Computed values

According to DFT (PBEsol), MgZnS2 [P3m1] has an electron band mass of 0.20 mₑ.

At the DFT-LDA level, CoHfSi₂Zr [I4̄m2, #119] shows an enthalpy of formation of -0.53 eV atom⁻¹.

At the r2SCAN meta-GGA level, CaO₃Zr [P4/mbm, #127] shows a theoretical bandgap energy of 3.82 eV.

At the HSE06 hybrid DFT level, Ag₂AlBaS₄ [I4̄2m, #121] shows an enthalpy of formation of -1.04 eV atom⁻¹.

At the MACE-MPA-0 (machine-learned potential) level, Cr2Ir3Zn [P4/mmm] shows an arithmetic mean of the Voigt and Reuss shear moduli of 132.1 GPa, an isotropic Young's modulus in the Voigt–Reuss–Hill (VRH) scheme of 337.5 GPa, an elastic stiffness c11 of 470.6 GPa, an elastic stiffness c12 of 87.15 GPa, an elastic stiffness c13 of 193.3 GPa and an elastic stiffness c33 of 390.2 GPa.

At the GFN1-xTB (tight binding) level, Pd7Ge [Fm-3m] shows a volume of 15.3 Å3/atom.

At the rev-vdW-DF2 level, GeI₃ [R3̄, #148] shows a volume of 41.8 Å3/atom.

At the r2SCAN meta-GGA level, Co₄CrGa₃ [P4/mmm, #123] (at p = 12 GPa) shows a mean density of states in a window of roughly ±0.2 eV centred on E_F of 0.407 states/eV per atom, a spin polarization around the Fermi energy of 55.95 %, a largest on-site spin moment of 1.719 μ_B and an orbital contribution to the magnetic moment of the most magnetic element of -0.002 μ_B.

According to HSE06 hybrid DFT, Br₄CsF₂KV [I4̄m2, #119] has a volume of 32.0 Å3/atom.

At the r2SCAN meta-GGA level, BaBi₂Ge [Cmcm, #63] shows a volume of 32.4 Å3/atom.

At the WC level, AgBC₄N₄ [P4̄3m, #215] (at p = 3 GPa) (remark: doubtful) shows a harmonic mean of the directional hole effective masses of 3.333 mₑ.

According to HSEsol, AsTa [I4₁md, #109] (+5.4% [110]/[001] shear strain) has a strain energy per atom of 14.99 meV per atom and a τ of 5.643 GPa.

At the DFT (PBEsol) level, HfO₈SiSn₂ [Pmmm, #47] (remark: doubtful: a label or description may not fit the structure that was computed) shows an energy relative to the Immm ordering of 61.71 meV per atom.

At the TM level, purple plague (Al₂Au) [Fm3̄m, #225] (+2% [110] uniaxial strain) shows a volume of 18.0 Å3/atom. In experiments on unstrained Al2Au (Fm-3m), the volume is 18.00 Å³/atom (diffraction).

According to r2SCAN meta-GGA, Au₄HfSc [C2/m, #12] has an enthalpy of formation of -0.78 eV atom⁻¹.

According to r2SCAN+SOC, HfPtGe [Pnma] has a volume of 16.7 Å3/atom.

According to r2SCAN+SOC, Rb₄Sb₄TiZr [I222, #23] has a volume of 42.5 Å3/atom.

At the PET-OMAD-S (machine-learned potential) level, GaLu₂N₆Sc₃ [Pm, #6] shows an enthalpy of formation of -1.58 eV atom⁻¹.

According to rev-vdW-DF2, Al₂SeTe [P6₃mc, #186] (remark: without LO-TO splitting) has a highest optical phonon frequency at Γ of 436 cm^-1.

According to optB88-vdW, HfNiSi₂V₂ [R3̄m, #166] (lattice fixed to that of TiV₂NiSi₂) has a mean density of states in a window of roughly ±0.2 eV centred on E_F of 0.987 states/eV per atom.

According to CHGNet 0.3.0 (machine-learned potential), Al₅Co₄Cu [R3̄m, #166] ((0001) plane strained biaxially by +3%) has a volume of 12.3 Å3/atom.

According to MACE-MPA-0 (machine-learned potential), Ag₃Cu [Pmmn, #59] has an enthalpy of formation of 0.08 eV atom⁻¹.

At the DFT (PBEsol) level, Sb₂U [P4/nmm, #129] shows a compression modulus of 85 GPa. In experiments on it, the bulk modulus is 68.7 GPa (tetragonal anti-Cu2Sb type, 300 K, powder X-ray diffraction in diamond anvil cell).

According to GLLB-SC, As₅Ga₆P [C2, #5] has an electron band mass of 0.05 mₑ.

According to r2SCAN meta-GGA, AgPt₇ [R3̄m, #166] (at p = 5 GPa) has a mean density of states in a window of roughly ±0.2 eV centred on E_F of 1.452 states/eV per atom.

At the PET-OMat-S (machine-learned potential) level, Cd₂HgSe₄Zn [Pm, #6] shows a volume of 28.5 Å3/atom.

According to r2SCAN meta-GGA, Ni₂ScY₅Zn₄ [C2/m, #12] ((001) plane strained biaxially by +1%) has a theoretical bandgap energy of 0.00 eV.

According to HISS, Cr7Ge [Pm-3] (-1% biaxial strain in the (111) plane) has a volume of 11.2 Å3/atom.

At the HSE06 hybrid DFT level, CoO₆PdSr [P312, #149] shows a magnetic moment per atom of 0.33 μB/atom.

According to r2SCAN meta-GGA, a sheet of S₂Ta has a lowest ω_opt(Γ) (< 0 if imaginary) of 218.9 cm^-1.

According to HSE06 hybrid DFT, BeP₂ [P2₁/c, #14] ((010) plane strained biaxially by +1%) has an a-axis lattice constant of 8.255 Å, a unit-cell parameter b of 6.827 Å, a cell parameter along the c axis of 7.119 Å, a density of 2.406 g/cc, an average nearest-neighbor distance of 2.155 Å and a shortest Be–X distance (X in the first shell) of 2.138 Å. In the lab, unstrained BeP2 (phase not stated) shows a density of 2.49 g/cm³.

According to LAK, Ca3NiMnO6 [R-3c] (remark: not the ground state) has a largest on-site spin moment of 2.768 μ_B. Measurements on it find an ordered moment of 2.2 μB (for Mn, neutron powder diffraction).